Simulation summary

A15 Ti₃Ir, (001) in-plane biaxial strain of +3.6% by HSE12s → density of states within about 0.2 eV of the Fermi level 0.740 states/eV per atom, energy relative to the unstrained cell -5.492 meV/atom, mean in-plane stress, positive in tension 1.257 GPa
GeTaSi₂C₃Sn (Cm) by HSE12s → density of states within about 0.2 eV of the Fermi level 0.287 states/eV per atom
Pd₃PtIn₄ (Pm) by r²SCAN+SOC → density of states within about 0.2 eV of the Fermi level 0.403 states/eV per atom
fluorite-type NiSi₂, (001) in-plane biaxial strain of +1% by PBEsol → density of states within about 0.2 eV of the Fermi level 0.298 states/eV per atom, mean Fermi velocity 6.564 10⁵ m/s, Drude plasma energy (mean over directions) 5.506 eV, Drude plasma energy (in the basal plane) 5.599 eV, Drude plasma energy (along c) 5.317 eV, resistivity times mean free path, ρλ (mean over directions) 12.92 10⁻¹⁶ Ω m²; vs observed: unstrained NiSi2 (Fm-3m): plasma energy 4.6 eV (Drude fit to optical constants); unstrained NiSi2 (Fm-3m): plasma energy 4.6 eV
Zr3S2Te4 (P3m1) by rVV10 → density of states within about 0.2 eV of the Fermi level 0.255 states/eV per atom, shear modulus (Hill average) 19.01 GPa, Young's modulus (Hill average) 47.52 GPa, elastic constant C11 84.06 GPa, elastic constant C12 20.54 GPa, elastic constant C13 13.33 GPa
Y₄Te₃ (R3̄m) by HSEsol → density of states within about 0.2 eV of the Fermi level 0.464 states/eV per atom
TiMo₃B₄ (Pmm2), keeping the TiNb₃B₄ lattice by HSE06 → density of states within about 0.2 eV of the Fermi level 0.310 states/eV per atom
AlCu (P6/mmm), +2.4% axial strain along [11̄00] at fixed cross-section by r²SCAN+D4 → density of states within about 0.2 eV of the Fermi level 0.288 states/eV per atom, uniaxial stress, positive in tension 4.708 GPa
Cr2Ta2C3 (C2/m), +3% biaxial strain in the (010) plane by r²SCAN+rVV10 → density of states within about 0.2 eV of the Fermi level 0.456 states/eV per atom, energy relative to the unstrained cell 33.68 meV/atom, mean in-plane stress, positive in tension 15.88 GPa
TiNi₂Al₃ (P3̄m1) by HSE03 → density of states within about 0.2 eV of the Fermi level 0.421 states/eV per atom
La₂ScGe₂ (Immm) by PBEsol → density of states within about 0.2 eV of the Fermi level 0.955 states/eV per atom, shear modulus (Hill average) 41.47 GPa, Young's modulus (Hill average) 103.2 GPa, Drude plasma energy (mean over directions) 2.706 eV, resistivity times mean free path, ρλ (mean over directions) 20.91 10⁻¹⁶ Ω m², Poisson's ratio (Hill average) 0.245
AgGeNO (Pmmn) by WC → density of states within about 0.2 eV of the Fermi level 0.163 states/eV per atom